Calculated properties

2H-WS₂
functional: r²SCAN+rVV10
hole mass (in the ab plane): 0.71 m_e
hole mass (along c): 0.68 m_e
experiment: WS2 (single layer, P63/mmc): hole mass = 0.39 m_e (monolayer, film, 300 K, parabolic fit of ARPES bands)

Ra₃UO₆ (No. 14)
functional: r²SCAN
volume: 20 Å³/atom